Simulation summary

Within DFT-PBEsol, the (100) surface of MgNiO3 in Pnma (10.2 Å film) is found to have a γ_surf of 1.5 J/m^2.

Within DFT-PBEsol, the (100) surface of La3PdGe3 in Imm2 (10.6 Å film) is found to have a near-Fermi-level density of states (DOS, window half-width ≈ 0.2 eV) of 0.769 states/eV per atom.

The (010) surface of LaBiO2Se in P21/m (6.1 Å film) was studied in DFT (r2SCAN), where its ionization potential equals 4.5 eV.

NaLa2TlSeS3 in Pm was studied in DFT-PBEsol, where its bulk modulus equals 41 GPa.

Experiment gives Fe3Ga (Fm-3m) an ordered moment of 2.5 μB (for Fe). Within MS-PBEl, L12 Fe3Ga is found to have a near-Fermi-level density of states (DOS, window half-width ≈ 0.4 eV) of 0.485 states/eV per atom, a spin polarisation near the Fermi level of -39.56 % and a highest spin magnetic moment among all atomic sites of 2.441 μ_B.

Ruthenium at the germanium position in orthorhombic CuGeO3 in Pmma (25% Ru) was studied in r2SCAN+rVV10 (remark: not the ground state; doubtful: the moment doesn't fit the electron count, so bands are partly filled on this k-mesh), where its cell spin magnetic moment equals 3.565 μ_B and its highest spin magnetic moment among all atomic sites equals 0.637 μ_B.

Within DFT (r2SCAN), a neutral missing copper atom (next to 2 Au and 10 Cu) in AuCu3 intermetallic in Pmmm (32-atom cell, Au-rich) is found to have an E_f of 1.0 eV.

YRu4As10P2 in P1 was studied in SevenNet-l3i5 (machine-learned potential), where its bulk modulus equals 125 GPa.

Within DFT (r2SCAN), tellurium at the selenium position in cubic Na3PSe4 (1 in 16) is found to have a cell length a of 7.355 Å, a mean nearest-neighbor distance d_NN of the dopant site of 2.480 Å and a ΔV_atom/V_atom of 1.813 %.

Within hybrid DFT (HSE06), rhenium at the strontium position in strontium copper oxide Sr2CuO3 in Immm (1 in 10) (remark: doubtful: the reference from which the result counts may be unsound) is found to have a substitution energy E_sub of 2.3 eV.

The (010) surface plane of Ni3Cu intermetallic in C2/m (6.2 Å film) was studied in DFT (r2SCAN), where its near-Fermi-level density of states (DOS, window half-width ≈ 0.2 eV) equals 1.030 states/eV per atom, its spin polarisation near the Fermi level equals -72.51 % and its highest spin magnetic moment among all atomic sites equals 0.839 μ_B.

Within DFT-PBEsol, tin at the arsenic position (next to 4 Al) in InAl3As2Sb2 in P3m1 (1 in 8) is found to have a substitution energy E_sub of 1.4 eV.

Within TM, ordered Ta3.5Nb0.5N3 in C2/m (remark: doubtful: it includes the strain energy of another functional's geometry) is found to have an energy of mixing ΔE_mix (reference states: Nb4N3 and Ta4N3, both in space group I4/mmm) of 1.987 meV/atom.

As measured, bulk AgGaS2 (I-42d) has a band gap of 2.73 eV. Within hybrid DFT (HSE06), the (100) surface plane of silver gallium sulfide AgGaS2 in Pmn2_1 (7.8 Å film) is found to have a theoretical lowest direct band-gap energy E_dir of 2.757 eV.

Within PET-OMat-S (machine-learned potential), the (110) surface plane of potassium silver carbide KAgC2 in P4/mmm (9.0 Å film) is found to have a γ_surf of 0.1 J/m^2.

Within DFT-PBEsol, a neutral missing fluorine atom (site 5 of 6) in sodium copper zirconium fluoride NaCuZr2F11 in P-1 (30-atom cell) is found to have a theoretical largest E_g near the Fermi energy of 2.102 eV and a theoretical HOMO-LUMO energy gap ΔE_HL of 0.017 eV.

Within DFT-PBEsol, WMoSi2C4 in P3m1 is found to have an atomic volume of 11 Å^3/atom.

Within DFT (r2SCAN), tantalum at the calcium position (14-fold site) in calcium arsenide Ca5As3 in P6_3/mcm (1 in 20) is found to have a near-Fermi-level density of states (DOS, window half-width ≈ 0.4 eV) of 0.398 states/eV per atom.

Si substituting for Al (site 2 of 2) in InGaAlSb3 in P3m1 (25% Si) was studied in DFT-PBEsol, where its theoretical HOMO-LUMO energy gap ΔE_HL equals 0.000 eV.

the strontium iron lead oxide Sr2FePbO6 in P2_1/c was studied in DFT (r2SCAN) (remark: not the ground state), where its cell length a equals 5.682 Å, its b-axis lattice constant equals 5.777 Å and its cell length c equals 9.788 Å.

Within HSE06+D3, a freestanding sheet of CeH2P2O6 in P-3m1 (2 layers) is found to have an electron affinity χ of 4.4 eV.

Within DFT-PBEsol, Hf5In intermetallic in P4/mmm is found to have a lowest zone-centre optic mode frequency (negative when imaginary) of 50.39 1/cm.

Within hybrid DFT (HSE06), indium at the silicon position in akimotoite (MgSiO3) in R-3 (1 in 8) (remark: doubtful: it includes the strain energy of another functional's geometry) is found to have a substitution energy E_sub of 7.8 eV.

Within r2SCAN+D3(BJ), yttrium at the titanium position in TiGeSe6 in P-1 (1 in 4) is found to have a substitution energy E_sub of -0.3 eV.